Computed values

1. YCoNiB2 in I-4m2: DFT-HSE06 (remark: without LO-TO splitting) highest zone-center phonon 565 cm⁻¹
2. CoSn2 in Fm-3m, -0.5% biaxial strain in the (001) plane: DFT-r2SCAN (remark: without LO-TO splitting) highest zone-center phonon 188 cm⁻¹
3. hexagonal YSH in P6<sub>3</sub>/mmc, +2% equibiaxial strain in (11-20): vdW-DF-cx (remark: without LO-TO splitting) highest zone-center phonon 1244 cm⁻¹
4. monoclinic Sc<sub>2</sub>Se<sub>3</sub> in C2/c: DFT-r2SCAN (remark: without LO-TO splitting) highest zone-center phonon 311 cm⁻¹
5. rhombohedral Y<sub>2</sub>TeH<sub>4</sub> in R-3m: DFT-r2SCAN (remark: without LO-TO splitting) highest zone-center phonon 1133 cm⁻¹
6. hexagonal SnAuBa in P6<sub>3</sub>/mmc, +0.75% equibiaxial strain in (11-20): HSEsol (remark: without LO-TO splitting) highest zone-center phonon 157 cm⁻¹
7. orthorhombic GaV in Cmmm: PET-OMAD-S (machine-learned potential) (remark: without LO-TO splitting) highest zone-center phonon 291 cm⁻¹
8. rhombohedral PtPd<sub>3</sub>Sc<sub>2</sub> in R-3m, lattice parameters set to Sc<sub>2</sub>Co<sub>3</sub>Pt values: DFT-PBEsol (remark: without LO-TO splitting) highest zone-center phonon 471 cm⁻¹
9. hexagonal Ga<sub>2</sub>S<sub>3</sub> in P6<sub>1</sub>, +1% equibiaxial strain in (0001): DFT-r2SCAN (remark: without LO-TO splitting) highest zone-center phonon 404 cm⁻¹; vs expt.: unstrained Ga2S3 (Cc): highest zone-centre phonon 411 cm⁻¹ (powder, infrared spectroscopy)
10. orthorhombic Pd<sub>2</sub>Nb in Immm, under 2 GPa: DFT-PBEsol (remark: without LO-TO splitting) highest zone-center phonon 204 cm⁻¹
11. rhombohedral NiPd<sub>2</sub>Ge<sub>4</sub> in R-3m: DFT-r2SCAN (remark: without LO-TO splitting) highest zone-center phonon 281 cm⁻¹
12. K2AlInO4 in P2/m: MACE-MPA-0+D3(BJ) (machine-learned potential) (remark: without LO-TO splitting) highest zone-center phonon 545 cm⁻¹
13. monoclinic GaIn<sub>3</sub>P<sub>3</sub>As in Cm, -1.2% equibiaxial strain in (001): DFT-PBEsol (remark: without LO-TO splitting) highest zone-center phonon 356 cm⁻¹
14. rhombohedral Ba<sub>2</sub>PCl in R-3m: PET-OMAD-S (machine-learned potential) (remark: without LO-TO splitting) highest zone-center phonon 218 cm⁻¹
15. Ti5Ru in Cmmm, +2% uniaxial strain along [100]: DFT-r2SCAN (remark: without LO-TO splitting) highest zone-center phonon 256 cm⁻¹
16. PdSbAs in Pmn21, -0.8% biaxial strain in the (001) plane: DFT-PBEsol (remark: without LO-TO splitting) highest zone-center phonon 232 cm⁻¹
17. ZrNbMo in I4mm: MACE-MPA-0 (machine-learned potential) (remark: without LO-TO splitting) highest zone-center phonon 201 cm⁻¹
18. tetragonal AlAu<sub>6</sub>Ta in P4/mmm: PET-OMat-S (machine-learned potential) (remark: without LO-TO splitting) highest zone-center phonon 215 cm⁻¹
19. monoclinic BiSbSeTe<sub>2</sub> in P2/m: r2SCAN+D3(BJ) (remark: without LO-TO splitting) highest zone-center phonon 172 cm⁻¹
20. Y2ScIn2 in Immm: DFT-PBEsol (remark: without LO-TO splitting) highest zone-center phonon 220 cm⁻¹
21. hexagonal Mn<sub>2</sub>N in P6<sub>3</sub>/mmc, under 4 GPa: DFT-HSE06 (remark: without LO-TO splitting) highest zone-center phonon 642 cm⁻¹
22. cubic GaAuYMg in F-43m, +1% [110] uniaxial strain: DFT-r2SCAN (remark: without LO-TO splitting) highest zone-center phonon 213 cm⁻¹
23. cubic VAlO<sub>4</sub> in F-43m, -1% equibiaxial strain in (001): BLYP+U (remark: without LO-TO splitting) highest zone-center phonon 1006 cm⁻¹
24. rhombohedral NaAs<sub>3</sub> in R-3m: DFT-PBEsol (remark: without LO-TO splitting) highest zone-center phonon 344 cm⁻¹